DFT results

With HSE06, we obtain for C4 W1 Zr4 (space group I4/m, tetragonal) a density of electronic states g(E) within roughly 0.2 eV on either side of the Fermi level of 0.331 states/eV per atom, a G_Hill of 153.1 GPa, a VRH Young's modulus of 372.6 GPa, a C11 of 464.4 GPa, a C12 of 108.9 GPa and a C13 of 101.7 GPa.

With HSE06, we obtain for Co1 Sn1 (space group Pm3̄m, cubic) a density of electronic states g(E) within roughly 0.2 eV on either side of the Fermi level of 0.287 states/eV per atom, a spin polarization near EF of 28.58 % and a maximum site-projected spin moment of 1.284 μ_B.

When Fe3Ga (Fm-3m) is measured, the ordered moment is 2.18 μB (for Fe, 298 K, site D). Calculations on L12 Fe₃Ga (two-up, one-down spin sequence) with HSE06 yield a density of electronic states g(E) within roughly 0.2 eV on either side of the Fermi level of 0.426 states/eV per atom, a spin polarization near EF of 10.09 % and a maximum site-projected spin moment of 3.107 μ_B.

With r²SCAN, we obtain for VHg (space group P21/m) (remark: doubtful) a density of electronic states g(E) within roughly 0.2 eV on either side of the Fermi level of 0.875 states/eV per atom.

With vdW-DF2, we obtain for W (space group P6₃/mmc, hexagonal) a density of electronic states g(E) within roughly 0.2 eV on either side of the Fermi level of 1.082 states/eV per atom, a Fermi-surface average of vF of 4.810 10⁵ m/s and an E − E(Pm3̄n) of 372.4 meV per atom.

Calculations on B2 Ir1 Ru1 Sc1 (space group I4̄m2, tetragonal) with PBEsol yield a density of electronic states g(E) within roughly 0.2 eV on either side of the Fermi level of 0.374 states/eV per atom, a G_Hill of 96.62 GPa, a VRH Young's modulus of 252.2 GPa, a C11 of 362.2 GPa, a C12 of 154.4 GPa and a C13 of 168.1 GPa.

With r²SCAN, we obtain for Ti2Co (space group I4/mmm) (+2.4% uniaxial strain along [110]) a density of electronic states g(E) within roughly 0.2 eV on either side of the Fermi level of 0.771 states/eV per atom, a Fermi-surface average of vF of 3.357 10⁵ m/s, a spin polarization near EF of 3.98 %, a maximum site-projected spin moment of 1.267 μ_B, an energy relative to the unstrained structure of 3.945 meV per atom and a stress along the uniaxial loading direction (positive for tension) of 4.143 GPa.

Calculations on Au3 Bi1 (space group I4/mmm, tetragonal) with PBEsol yield a density of electronic states g(E) within roughly 0.2 eV on either side of the Fermi level of 0.429 states/eV per atom and a Fermi-surface average of vF of 6.943 10⁵ m/s.

Calculations on Bi2 P1 S1 (space group R3̄m, rhombohedral) with PBEsol (remark: doubtful) yield a density of electronic states g(E) within roughly 0.2 eV on either side of the Fermi level of 0.412 states/eV per atom.

Calculations on Re1 S2 Se2 Sn1 (space group P3̄m1, trigonal) with rVV10 yield a density of electronic states g(E) within roughly 0.2 eV on either side of the Fermi level of 0.552 states/eV per atom, a spin polarization near EF of 58.66 % and a maximum site-projected spin moment of 0.753 μ_B.

Calculations on Pb1 Rh4 Sc2 Zn1 (space group R3̄m, rhombohedral) with r²SCAN yield a density of electronic states g(E) within roughly 0.2 eV on either side of the Fermi level of 0.214 states/eV per atom, a G_Hill of 73.15 GPa, a VRH Young's modulus of 191.0 GPa, a C11 of 269.9 GPa, a C12 of 116.5 GPa and a C13 of 108.7 GPa.

Calculations on Al2 Y3 (space group P4/mmm, tetragonal) (pressurized to 6 GPa) with PBEsol yield a density of electronic states g(E) within roughly 0.2 eV on either side of the Fermi level of 0.642 states/eV per atom.

Calculations on rocksalt NbC (space group Fm3̄m, cubic) with WC yield a density of electronic states g(E) within roughly 0.2 eV on either side of the Fermi level of 0.361 states/eV per atom and a Fermi-surface average of vF of 8.155 10⁵ m/s.

Experiment gives ZrFe2 (Fd-3m) an ordered moment of 2.11 μB (for Fe, leaving out a diffuse negative magnetisation, at 4.2 K, by polarised neutron diffraction, on a single crystal). With AM05, we obtain for MgCu2-type ZrFe₂ (-1% (001) biaxial strain) a density of electronic states g(E) within roughly 0.2 eV on either side of the Fermi level of 0.897 states/eV per atom, a spin polarization near EF of -14.95 % and a maximum site-projected spin moment of 1.671 μ_B.

With PBEsol, we obtain for Ge1 Mo3 (space group Pm3̄m, cubic) a density of electronic states g(E) within roughly 0.2 eV on either side of the Fermi level of 0.906 states/eV per atom and a Fermi-surface average of vF of 4.091 10⁵ m/s.

Calculations on Ag3 Ga1 Te4 (space group I4̄2m, tetragonal) with PBEsol yield a density of electronic states g(E) within roughly 0.2 eV on either side of the Fermi level of 0.620 states/eV per atom, a G_Hill of 7.62 GPa, a VRH Young's modulus of 21.77 GPa, a C11 of 55.04 GPa, a C12 of 48.86 GPa and a C13 of 48.03 GPa.

With LDA (VWN), we obtain for Al2 Co1 Cu3 (space group P4mm, tetragonal) a density of electronic states g(E) within roughly 0.2 eV on either side of the Fermi level of 0.418 states/eV per atom.

Calculations on Mg2 Y3 (space group P4/mmm, tetragonal) (pressurized to 4.5 GPa) with optPBE-vdW yield a density of electronic states g(E) within roughly 0.2 eV on either side of the Fermi level of 1.222 states/eV per atom.

With HISS, we obtain for beta-ZrSi (space group Cmcm, orthorhombic) (uniaxial strain ∥ [100]: +2.25%) a density of electronic states g(E) within roughly 0.2 eV on either side of the Fermi level of 0.222 states/eV per atom, a Fermi-surface average of vF of 5.473 10⁵ m/s, an energy relative to the unstrained structure of 4.858 meV per atom and a stress along the uniaxial loading direction (positive for tension) of 4.154 GPa.

Calculations on Pd1 Pt1 Si2 (space group P4mm, tetragonal) (uniaxial strain ∥ [100]: +0.5%) with HSE06 yield a density of electronic states g(E) within roughly 0.2 eV on either side of the Fermi level of 0.131 states/eV per atom, an energy relative to the unstrained structure of 0.022 meV per atom and a stress along the uniaxial loading direction (positive for tension) of 0.215 GPa.

Calculations on Mg4Pd3In (space group P4/mmm) (-2.4% uniaxial strain along [001]) with PBEsol yield a density of electronic states g(E) within roughly 0.2 eV on either side of the Fermi level of 0.338 states/eV per atom, an energy relative to the unstrained structure of 0.856 meV per atom and a stress along the uniaxial loading direction (positive for tension) of -0.814 GPa.

Calculations on gamma′-TaCo₃ (+3% strain along the [111] axis, no transverse cell relaxation) with vdW-DF2 yield a density of electronic states g(E) within roughly 0.2 eV on either side of the Fermi level of 0.974 states/eV per atom and a Fermi-surface average of vF of 2.526 10⁵ m/s.

Calculations on Au1 La2 Ni2 (space group Cmmm, orthorhombic) (-0.8% (001) biaxial strain) with GAM yield a density of electronic states g(E) within roughly 0.2 eV on either side of the Fermi level of 0.886 states/eV per atom, an energy relative to the unstrained structure of 1.364 meV per atom and a half-trace of the in-plane stress tensor (compression negative) of -0.669 GPa.

In experiments on MnPt3 (Pm-3m), the ordered moment is 3.64 μB (Cu3Au type, for Mn, ordered state). With revTPSS, we obtain for L12 MnPt3 (space group Pm-3m) a density of electronic states g(E) within roughly 0.2 eV on either side of the Fermi level of 0.747 states/eV per atom, a Fermi-surface average of vF of 4.211 10⁵ m/s, a spin polarization near EF of 23.22 % and a maximum site-projected spin moment of 3.736 μ_B.